First-principles data

Compound; Space group; Case; experiment; Functional; Computed direct gap Eg,dir [eV]
tetragonal BaO₂; -; +2% [100] uniaxial strain; -; GW (G0W0@PBE); 3.831
Ag2LiCl2Br; P3m1; +3% biaxial strain in the (0001) plane; -; DFT-HSE06; 3.240
YSc₂N₃; P3̄m1; -; -; DFT-r2SCAN; 1.116
HfSiC2; R3m; +1.5% uniaxial strain along [1-100], other dimensions held; -; HSE06@PBE; 2.135
rutile SnO₂; P4₂/mnm; shear strain of +0.75% between the [100] and [001] directions; unstrained SnO2 (P42/mnm): band gap 3.5 eV (approximate); HSE06@PBE; 2.378
K2AgVSe4; Fddd; -3% biaxial strain in the (001) plane, other dimensions held; -; DFT-PBE; 1.032
BaHfSi₃O₉; P6̄c2; +1.6% biaxial strain parallel to (0001), zero out-of-plane strain; -; mBJ; 7.020
ordered In₀.₄Al₀.₆N; R3̄m; under biaxial strain of +1.2% in the (0001) plane; -; DFT-PBE; 2.036
ordered Ge₀.₅Si₀.₅O₂; Cmmm; +2% [001] uniaxial strain; -; GW (G0W0@PBE); 5.114
SnSiO4; Cmmm; +2.4% biaxial strain in the (001) plane; -; DFT-PBE; 1.459
kyanite (Al2SiO5); P-1; -; band gap 9.4 eV (kyanite, 300 K, normal-incidence specular reflectance); HSEsol; 7.746
CrO₃; Ama2; +3% uniaxial deformation along [100], cell otherwise fixed; unstrained CrO3 (Ama2): optical gap 2.0 eV (crystalline); DFT-r2SCAN; 2.140
β-InGaO₃; -; under biaxial strain of +1.5% in the (010) plane; unstrained InGaO3 (β-Ga2O3 type, C2/m): band gap 3.3 eV (approximate); HSE06@PBE; 3.329
Li₈TiO₆; R3̄; P = 9 GPa; -; GLLB-SC; 6.134
CsLuTi₂O₆; Amm2; P = 1.5 GPa; -; revTPSS; 2.551
K₂TaNbO₆; P4/mmm; +3% [100] uniaxial strain; -; DFT-HSE06; 3.325
B₅P₂As₂Sb; I4̄m2; -; -; DFT-PBEsol; 0.260
SiO2; Fd-3m; -2.4% uniaxial strain along [001]; unstrained SiO2 (P42/mnm): optical gap 8.75 eV (single crystal, 290 K, optical absorption threshold); B3LYP; 7.297
LiPSe₂; C2/m; -; -; HSE06@PBE; 0.394
Mg2Pd3O8; P63mc; +1.12% shear strain between [1-100] and [0001]; -; PBE0@PBE; 3.213
SiC; P3m1; P = 3 GPa; SiC (3C, F-43m) at ambient pressure: smallest direct gap 6.0 eV (298 K); DFT-PBE; 2.871
rock-salt CaS; -; P = 3 GPa; CaS (NaCl structure, Fm-3m) at ambient pressure: smallest direct gap 5.34 eV (2 K, at X); DFT-r2SCAN; 3.559
Al₄PSbAs₂; I4̄; under biaxial strain of +0.8% in the (110) plane; -; RPBE; 1.165
matlockite-type SrFBr; P4/nmm; -; -; DFT-HSE06; 6.304